First-principles data

compound, space group, case, functional, cell volume per atom [Å3/atom], expt.
Sn₃PdSr, Fmm2, -, rMS-RPBEl, 26.5, Sn3PdSr (I4mm): volume = 25.77 Å³/atom (diffraction)
ZnNaKS₂, C2/c, -, DFT-PBEsol, 24.2, -
GaZn₂Rh₆Hf₃, Immm, at 10 GPa, DFT-r2SCAN, 14.5, -
AlAuS₂, P2/c, -, DFT-PBEsol, 18.4, -
Na2BiInTe4, P2/m, -, DFT-r2SCAN, 31.7, -
Cr2Ni5Pt, I4/mmm, -, DFT-PBEsol, 11.4, -
TaAgCl₆, R3̄, at 1.5 GPa, PET-OMAD-S (machine-learned potential), 22.7, -
delafossite InCuO₂, R3̄m, -, PET-OMAD-S (machine-learned potential), 13.7, volume = 13.60 Å³/atom (diffraction)
WSTe, P6̄m2, -, HSE06+D3(BJ), 19.7, -
BaNaRb₂F₆, Fm3̄m, -, mBEEF, 20.5, -
Hf3TiP4, P3m1, -, MACE-MPA-0 (machine-learned potential), 17.3, -
cubic InN, -, -, DFT (LDA), 15.0, InN (P63mc): volume = 15.39 Å³/atom (diffraction)
MgIr3, Imm2, -, DFT (LDA), 14.0, -
GePb₃SiC₄Sn, P1, -, DFT-HSE06, 17.7, -
MgZn2N2, P-3m1, -1% biaxial strain in the (0001) plane, DFT-PBEsol, 10.7, -
Ba₂Cl₅, Ibam, -, SOGGA, 26.5, -
In₆NP₅, P3m1, -, DFT-r2SCAN, 24.0, -
Ta₃Li₂NaO₆, Cm, -, r2SCAN+rVV10, 10.0, -
PdZr₂Si₂, Immm, -, DFT-PBEsol, 16.6, -
cubic double perovskite TaAlSr₂O₆, -, -2.4% uniaxial strain along [001], DFT-r2SCAN, 11.7, -
AlGaMn₄, Cmmm, -, DFT-HSE06, 11.3, -
InSc₂Se, R3̄m, -, DFT-r2SCAN, 22.4, -
Ga₂Pd₂Ge, P3̄m1, -, MACE-MPA-0 (machine-learned potential), 16.9, -
CuAgLaCa, F4̄3m, -, DFT-r2SCAN, 24.8, -